| compound | symmetry | case | experiment | method | remark | result |
|---|---|---|---|---|---|---|
| Ca3Ir4Sn4 | I-43m | - | - | HSE06 | - | theoretical bandgap 0.00 eV |
| ordered AlP0.4Sb0.6 | Imm2 | neutral antisite phosphorus on the antimony sublattice (P_Sb) (site 1 of 2), 30-site supercell, all Δμ = 0 relative to the elemental phases | - | r²SCAN | - | energy of formation -0.81 eV |
| SrScAs | P4/nmm | (100) surface plane, slab thickness = 6.4 Å | - | MS-B86bl | doubtful: it includes the strain energy of another functional's geometry | surface energy per unit area 0.71 J/m2 |
| MgPt8 | I4/mmm | (110) surface plane, slab thickness = 5.9 Å | - | HSE06 | doubtful: it includes the strain energy of another functional's geometry | surface energy per unit area 1.98 J/m2 |
| Cs2TlSb | Imm2 | - | - | HSE06 | - | theoretical smallest valence-to-conduction band gap at the same k-point 0.894 eV |
| ordered Sr0.5Ca0.5Ge2O5 | P1 | - | - | LDA | - | direction-averaged hole mass mh (harmonic mean) 2.616 m_e; ΔE_mix vs. P-1 CaGe2O5 and P-1 SrGe2O5 3.032 meV per atom |
| Ba2La4Sb3O2 | I4/mmm | - | - | BEEF-vdW | - | density of states within about 0.4 eV of the Fermi energy 0.470 states/eV per atom |
| ordered SnGeSe1.75S1.25 | P1 | - | - | r2SCAN+rVV10 | - | V/N 26.8 Å³ per atom |
| MnCoNi2 | I4/mmm | (100) surface plane, slab thickness = 5.2 Å | - | GGA-PBEsol | - | average nearest-neighbor distance ⟨dNN⟩ 2.430 angstrom; height difference between the highest and lowest nuclei in the film 3.604 angstrom; shortest interatomic distance d_min 2.398 angstrom |
| Y5Ru4Ga | P4/mmm | (110) surface plane, slab thickness = 9.6 Å | - | GGA-PBEsol | doubtful | density of states within about 0.2 eV of the Fermi energy 0.869 states/eV per atom |
| Ag2GeS3 | Cc | (010) surface plane, slab thickness = 6.0 Å | - | MACE-MPA-0 (machine-learned potential) | - | surface energy per unit area 0.30 J/m2 |
| ordered Ga0.4Al0.6N | R3m | substitutional zinc on the aluminum site (Zn_Al) (site 1 of 3), 1/21 substitution | Ga0.4Al0.6N (alloy, P63mc): band gap 5.0 eV (film, 10 K, band-edge photoluminescence peak) | vdW-DF-C09 | doubtful: the moment doesn't fit the electron count, so bands are partly filled on this k-mesh | theoretical largest energy gap near the Fermi level 2.880 eV; theoretical occupied-unoccupied gap 0.000 eV |
| Ti2TeSe6 | C2/m | nanosheet, 2 layers thick | - | r2SCAN+D3(BJ) | - | theoretical smallest valence-to-conduction band gap at the same k-point 0.297 eV |
| La2AuSb4 | P-4m2 | neutral antisite antimony on the gold sublattice (Sb_Au), 28-site supercell, all Δμ = 0 relative to the elemental phases | - | rSCAN | doubtful: it includes the strain energy of another functional's geometry | energy of formation 1.21 eV |
| Ca2Cu2Si | C2/c | (010) surface plane, slab thickness = 11.0 Å | - | GGA-PBEsol | - | surface energy per unit area 0.96 J/m2 |
| ordered Sn0.1Si0.4Ge0.5 | R3m | - | - | WC | - | density of states within about 0.4 eV of the Fermi energy 0.089 states/eV per atom |